DFT results

SOGGA predicts that Ge2AsP (No. 39) (4:4 superlattice) has a mean atomic volume of 18.3 Å³/atom.
OFR2 predicts that MgAlB4 (P6/mmm) (2 + 2 superlattice) has a mean atomic volume of 9.0 Å³/atom.
PBEsol gives TaNbFe4Pt2 (No. 123) (2:2 superlattice) a mean atomic volume of 13.3 Å³/atom.
PBEsol gives ZrTiTa2Co2 (No. 67) (2:2 superlattice) a mean atomic volume of 15.3 Å³/atom.
r2SCAN predicts that Hf4AgHgN2 (No. 187) (1:1 superlattice) has a mean atomic volume of 16.3 Å³/atom.
HSE06 predicts that Cr4BC (P4/nbm) (1 + 1 superlattice) has a mean atomic volume of 8.8 Å³/atom.
LDA predicts that chromium phosphide (No. 194) has a mean atomic volume of 11.7 Å³/atom. In experiments on CrP (Pnma), the volume is 12.47 Å³/atom (diffraction).
r2SCAN0 gives β-mercury sulfide (No. 216) a mean atomic volume of 25.5 Å³/atom. In experiments on HgS (F-43m), the volume is 25.05 Å³/atom (diffraction).
EAM (force field) predicts that TaTi (No. 164) (2:2 superlattice) has a mean atomic volume of 17.8 Å³/atom.
r2SCAN predicts that MgCo2Zn3Sn2 (P3m1) has a mean atomic volume of 16.1 Å³/atom.
PBEsol predicts that MoWO6 (P3) (2 + 2 superlattice) has a mean atomic volume of 12.0 Å³/atom.
PBEsol predicts that Zr4SiGe (No. 127) (2:2 superlattice) has a mean atomic volume of 19.1 Å³/atom.
PET-OMat-S (machine-learned potential) gives ruthenium dinitride (No. 58) a mean atomic volume of 9.1 Å³/atom.
HSE06+D3(BJ) gives LiTlBr2Cl2 (Cm) (1 + 1 superlattice) a mean atomic volume of 25.0 Å³/atom.
HSE06 gives SrCaIr2O6 (C2/m) (2 + 2 superlattice) a mean atomic volume of 11.7 Å³/atom.
r2SCAN+SOC predicts that Nb6TeS (No. 147) (3:3 superlattice) has a mean atomic volume of 17.3 Å³/atom.
PBEsol gives Ti2W4MnCo (P21/m) (2 + 2 superlattice) a mean atomic volume of 14.3 Å³/atom.
rev-vdW-DF2 predicts that ReTe2 (P63/mmc) has a mean atomic volume of 26.1 Å³/atom.
SevenNet-0 (machine-learned potential) gives tin disulfide (No. 122) a mean atomic volume of 30.7 Å³/atom.
HSE06+D3 gives In2H2SeS (No. 1) (1:1 superlattice) a mean atomic volume of 23.9 Å³/atom.
PET-OMAD-S (machine-learned potential) predicts that HfZrTi2Ge2 (No. 99) (1:1 superlattice) has a mean atomic volume of 17.5 Å³/atom.
AM05 gives SrCaO2 (No. 166) (1:1 superlattice) a mean atomic volume of 15.2 Å³/atom.
r2SCAN predicts that BaSrCaIn2Sb4 (No. 8) (1:1 superlattice) has a mean atomic volume of 33.5 Å³/atom.
PET-OMat-S (machine-learned potential) predicts that PtMg3 (No. 221) has a mean atomic volume of 18.0 Å³/atom. In the lab, PtMg3 (P63/mmc) shows a volume of 18.87 Å³/atom (diffraction).